DFT results

We ran HSE06 on Bi3RuFe2O9 (P-3m1, trigonal) and found that its computed E_gap is 0.0 eV. When RuRhCo2Al4 (I4/mmm) is calculated with BLYP, the computed E_gap is 0.0 eV. When BaSrYVO6 (I-4, tetragonal) is calculated with HSE06, the computed E_gap is 3.0 eV. We ran LAK on Co7Pt (Fmm2) (on the lattice of Ru7Pt) and found that its computed E_gap is 0.0 eV. When Fe8Rh3Mn2Ni3 (Amm2) is calculated with PBEsol (remark: doubtful), the computed E_gap is 0.0 eV. When CdI2-type SiS2 is calculated with LDA, the computed E_gap is 1.2 eV. We ran HSE03 on Zr3InN (Pm-3m, cubic) (-3% uniaxial deformation along [001]) and found that its computed E_gap is 0.0 eV. We ran AM05 on AlAgF6 (R-3, rhombohedral) (-2% uniaxial deformation along [0001]) and found that its computed E_gap is 0.0 eV. When Au5NiSb (P4/mmm) is calculated with vdW-DF3-opt1, the computed E_gap is 0.0 eV. When LiKSO4 (I-4) is calculated with B1WC, the computed E_gap is 7.2 eV. When CsUZrTe5 (Pmma, orthorhombic) ([001]–[010] shear strain: +0.75%) is calculated with PBEsol+D3(BJ)-ATM, the computed E_gap is 0.0 eV. When HfWN2 (P-6, hexagonal) ((10-10) in-plane biaxial strain of +1.6%) is calculated with LDA, the computed E_gap is 0.0 eV. When Ta4Co7Ag (R-3m, rhombohedral) (uniaxial [1-100] strain of -3%, laterally clamped) is calculated with HSE06, the computed E_gap is 0.0 eV. We ran HSE06+D3(BJ) on Na2PdI6 (R-3) and found that its computed E_gap is 0.9 eV. We ran OFR2 on V2Mn3Co (R-3m, rhombohedral) and found that its computed E_gap is 0.0 eV. Measurements on ScNbO4 (P2/c) find an optical gap of 4.8 eV (from a fit with excitons, not a Tauc plot, at room temperature, by diffuse reflectance, on a powder). When ScNbO4 (Cmmm, orthorhombic) is calculated with HSE06, the computed E_gap is 3.6 eV. We ran HSE06 on Nb2Pt2Se5Te3 (Pm, monoclinic) and found that its computed E_gap is 0.0 eV. When Mg2GeSiO6 (Cc, monoclinic) (-2.4% uniaxial deformation along [001]) is calculated with PBE0@PBE, the computed E_gap is 6.2 eV. When SnSiC2 (Pmm2, orthorhombic) is calculated with LDA, the computed E_gap is 0.0 eV. As measured, unstrained Ti3Al (P63/mmc) has a band gap of 0 eV (metallic, no gap). When D019 Ti3Al ((11-20) in-plane biaxial strain of -0.5%) is calculated with rVV10, the computed E_gap is 0.0 eV. We ran HSE06 on KNa2PO4 (I-42m, tetragonal) and found that its computed E_gap is 6.2 eV. When CdZnS2 (P-4m2, tetragonal) ((110) in-plane biaxial strain of +1.6%) is calculated with HSE06@PBE, the computed E_gap is 2.4 eV. We ran MN12-SX on Ba2I3Br (P-3m1, trigonal) and found that its computed E_gap is 3.3 eV. We ran HSE06+D3(BJ) on In2S2Te (R3m, rhombohedral) (-1.5% uniaxial deformation along [0001]) and found that its computed E_gap is 0.0 eV. When BaCdAsF (P4/nmm, tetragonal) is calculated with PBEsol+D3(BJ), the computed E_gap is 0.9 eV. We ran MS0 on GaAuTe2 (R-3m, rhombohedral) (cell parameters taken from ScAuTe2) and found that its computed E_gap is 0.0 eV. When ScBiO4 (Cmmm, orthorhombic) is calculated with HSE06 (remark: doubtful: two programs disagree under PBEsol), the computed E_gap is 1.9 eV. When Al3B5N8 (P-6m2, hexagonal) (P = 8 GPa) is calculated with r2SCAN+D3(BJ) (remark: doubtful: the cells may differ in a second way, such as a distortion that only some of them made, so their differences needn't come from the stated change), the computed E_gap is 0.0 eV. When Al4ZrGeO10 (Amm2, orthorhombic) is calculated with HSE06, the computed E_gap is 5.8 eV. When Zr4TaC4 (I4/m, tetragonal) is calculated with HISS+SOC, the computed E_gap is 0.0 eV. When TaTi2S4Se2 (P3m1, trigonal) (cell parameters taken from TaHf2S4Se2) is calculated with HSE06+D3(BJ), the computed E_gap is 0.0 eV. In experiments on CaSiN2 (orthorhombic, Pbca), the optical gap is 4.16 eV (approximate value, diffuse reflection spectrum). When CaSiN2 (I-42d, tetragonal) is calculated with HSE06, the computed E_gap is 5.4 eV.